Calculated properties

Task: estimate the PET-OMat-S (machine-learned potential) result for the (101) facet of CuSn₄ [P4/nbm, tetragonal] (film 6.4 angstroms in thickness).
Answer: surface formation energy 0.37 J m⁻²

As measured, Ca3GeO (Imma) has a band gap of 0.8 eV (powder, diffuse reflectance).
Task: estimate the r2SCAN meta-GGA result for cubic antiperovskite Ca3GeO [Pm-3m].
Answer: computed largest spacing between adjacent energy levels near the Fermi level 0.243 eV and computed occupied-unoccupied gap 0.243 eV

Task: estimate the DFT-LDA result for BaAu₃Si [R3m, rhombohedral].
Answer: density of states within about 0.2 eV of the Fermi energy 0.304 states/eV per atom

Q: What does HSE06 hybrid DFT give for the (110) facet of TiNiGe half-Heusler (film 7.9 angstroms in thickness)?
A: The computed direct gap E_g,dir is 0.497 eV.

Q: What does r2SCAN+rVV10 give for a neutral calcium vacancy defect (Vac_Ca) in Ca₂RhNiGe₂ [P-4m2, tetragonal] (24-atom cell, chemical potentials of the pure elements)?
A: The formation energy E_f is 2.36 eV.

Task: estimate the r2SCAN+SOC result for a lanthanum substitutional on yttrium (La_Y) (site 3 of 3) in Mg₄Y₅Ag [P4/mmm, tetragonal] (1-in-20 replacement) (remark: doubtful: it includes the strain energy of another functional's geometry).
Answer: energy of substitution 0.11 eV

Task: estimate the HSE06 hybrid DFT result for MnO₂ [I4/m, tetragonal] (remark: not the ground state).
Answer: magnetic moment 1.00 μ_B/atom

Task: estimate the DFT (PBEsol) result for Th₂NAsO [P2/m, monoclinic].
Answer: bulk modulus K 138 GPa

Q: What does DFT (PBEsol) give for neutral magnesium on the titanium site (Mg_Ti) in Mg₂TiO₄ [Pbam, orthorhombic] (28-atom host supercell) (remark: doubtful: the moment doesn't fit the electron count, so bands are partly filled on this k-mesh)?
A: The total magnetic moment per cell is 1.549 μ_B and the largest atomic spin magnetic moment is 0.172 μ_B.

Task: estimate the r2SCAN meta-GGA result for S substituting for N in Mo3Pd2N [P4132] (1 in 4).
Answer: density of states within about 0.4 eV of the Fermi energy 0.542 states/eV per atom

Task: estimate the HISS result for a neutral tin vacancy defect (Vac_Sn) in Pd₆Sn₂Te [P-62m, hexagonal] (27-atom host supercell).
Answer: density of states within about 0.4 eV of the Fermi energy 0.236 states/eV per atom

Q: What does SevenNet-l3i5 (machine-learned potential) give for the (001) facet of Ir₂Si [Pnma, orthorhombic] (film 7.6 angstroms in thickness)?
A: The surface formation energy is 2.09 J m⁻².